Within r2SCAN+SOC, Ba6SSe3Te2 (C2/m) is found to have a volume of 38.5 Å³/atom.
Within HSE06 hybrid DFT, Sn2PbC (I-42d) is found to have a volume of 24.6 Å³/atom.
Pb3SnSe4 (R-3m) (-2% biaxial strain in the (0001) plane) was studied in CHGNet 0.3.0 (machine-learned potential), where its volume equals 29.3 Å³/atom.
As measured, NbCo2Ga (Fm-3m) has a volume of 13.17 Å³/atom (diffraction). Within r2SCAN meta-GGA, NbCo2Ga (I4/mmm) is found to have a volume of 13.0 Å³/atom.
YPdAs (F-43m) was studied in HSE06 hybrid DFT, where its volume equals 21.1 Å³/atom.
Fr2MnI2Cl4 (I4/mmm) (-1% (001) biaxial strain) was studied in DFT (PBEsol), where its volume equals 32.2 Å³/atom.
Within DFT (PBEsol), ScLaPt2Al2 (P-3m1) (under 12 GPa pressure) is found to have a volume of 17.7 Å³/atom.
In2NP (P3m1) was studied in r2SCAN meta-GGA, where its volume equals 20.3 Å³/atom.
Experimentally, unstrained MgB2 (P6/mmm) has a volume of 9.68 Å³/atom (diffraction). Within mBEEF, AlB2-type MgB2 (uniaxial strain ∥ [11-20]: -3%) is found to have a volume of 9.3 Å³/atom.
Within r2SCAN meta-GGA, CaGa2P2O7 (R32) is found to have a volume of 14.7 Å³/atom.
Within r2SCAN+D3(BJ), SeF6 (Im-3m) (at 8 GPa) is found to have a volume of 12.2 Å³/atom.
Within DFT (PBEsol), ordered CaTiSn0.5Si0.5O5 (C2) (+0.75% (010) biaxial strain) is found to have a volume of 12.4 Å³/atom.
ordered MgS0.5Se0.5 (R-3m) (under 10 GPa pressure) was studied in DFT (PBEsol), where its volume equals 16.8 Å³/atom.
GaSc2AlN4 (Cm) was studied in MACE-MPA-0 (machine-learned potential), where its volume equals 10.4 Å³/atom.
SrAg2Se2 (P-3m1) was studied in r2SCAN meta-GGA, where its volume equals 24.8 Å³/atom.
ordered Rb3Au2Br0.5Cl0.5 (I4/mmm) was studied in DFT (PBEsol), where its volume equals 32.4 Å³/atom.
In the lab, Ba2BiSbO6 (C2/m) shows a volume of 15.54 Å³/atom (diffraction). Ba2BiSbO6 (C2/m) was studied in r2SCAN meta-GGA, where its volume equals 15.7 Å³/atom.
Within MACE-MPA-0+D3(BJ) (machine-learned potential), InGa5N6 (P3m1) is found to have a volume of 12.0 Å³/atom.
Within DFT-LDA, CoPdSn2 (P-3m1) is found to have a volume of 17.5 Å³/atom.
Within AM05, CdZnIn4O8 (R3m) (+1.6% biaxial strain in the (0001) plane) is found to have a volume of 13.8 Å³/atom.
RuAg (Pmma) was studied in MACE-MPA-0 (machine-learned potential), where its volume equals 15.8 Å³/atom.
ordered LiIn0.5Ga0.5Se2 (I-4) (under 4.5 GPa pressure) was studied in optB88-vdW, where its volume equals 22.9 Å³/atom.
chalcopyrite ZnSnP2 was studied in DFT-LDA, where its volume equals 21.8 Å³/atom.
ordered BaAcO2I0.5Br0.5 (Amm2) was studied in DFT (PBEsol), where its volume equals 25.4 Å³/atom.
ordered In0.2Al0.8As0.8Sb0.2 (R3m) was studied in DFT-LDA, where its volume equals 24.8 Å³/atom.
In experiments on YVO4 (I41/amd), the volume is 13.28 Å³/atom (diffraction). scheelite-type YVO4 (I41/a) was studied in HSE06 hybrid DFT, where its volume equals 11.7 Å³/atom.
Within rev-vdW-DF2, CdInPS (R3m) is found to have a volume of 26.3 Å³/atom.
When unstrained WO3 (P4/nmm) is measured, the volume is 13.83 Å³/atom (diffraction). WO3 (P4/nmm) (-1.2% biaxial strain in the (100) plane) was studied in r2SCAN meta-GGA, where its volume equals 13.7 Å³/atom.
Within PET-OMat-S (machine-learned potential), ZrRhAu2 (P4/mmm) is found to have a volume of 17.5 Å³/atom.
In experiments on SiS2 (I-42d) at ambient pressure, the volume is 21.34 Å³/atom (diffraction). Within r2SCAN+D4, CdI2-type SiS2 (P-3m1) (at 1.5 GPa) is found to have a volume of 17.5 Å³/atom.
Within OFR2, ordered SrSe0.5S0.5 (P4/mmm) is found to have a volume of 28.3 Å³/atom.
Within DFT-LDA, Ca2PtAuN (P4/mmm) is found to have a volume of 18.1 Å³/atom.